Simulation summary

At the r2SCAN meta-GGA level, In4AlP3As2 (Imm2, orthorhombic) shows a longitudinal speed of sound in a polycrystal of 4.913 km/s, a transverse speed of sound in a polycrystal of 2.721 km/s and an elastic Debye temperature of 306.4 K. At the rVV10 level, C18H10F2N2O4 (P2_1/c, monoclinic) (at 2 GPa) shows a calculated band gap of 0.00 eV. At the PET-OMat-S (machine-learned potential) level, RuCu3Al5 (I-4m2) (+2.4% uniaxial strain along [100]) shows a volume of 15.8 Å³ per atom. According to PBEsol+D3(BJ), K3SeF (Pm-3m, cubic) (on the lattice of K3TeF) has a hole mass (harmonic mean over directions) of 0.814 m_e, a shear modulus (Hill average) of 14.82 GPa, a Young's modulus (Hill average) of 35.47 GPa, an elastic constant C11 of 47.79 GPa and an elastic constant C12 of 5.31 GPa. According to HSEsol, a two-dimensional (2D) nanosheet of SnHfS2Se2 has an ionization potential of 6.33 eV. According to OFR2, cubic cadmium selenide (F-43m, cubic) has a mean electron mass of 0.07 electron masses. Experiment gives CdSe (F-43m) an electron mass of 0.119 m_e (film, doped, 10.5 nm, 4.2 K, cyclotron resonance). At the HSE06 hybrid DFT level, Pb3STe2 (Immm, orthorhombic) (-1.5% biaxial strain in the (010) plane) (remark: doubtful) shows a mean electron mass of 0.16 electron masses. At the optB88-vdW level, HfGe (Pnma) shows an energy of formation of -0.59 eV per atom.